Task: estimate the optB88-vdW result for delta3-MoN.
Answer: volume per atom 10.2 Å^3/atom
In the lab, MoN (P63mc) shows a volume of 10.01 Å³/atom (diffraction).

Task: estimate the DFT (PBEsol) result for Na₂ZrMoO₆ (R3) (remark: doubtful).
Answer: directionally averaged hole effective mass (harmonic mean) 4.000 m0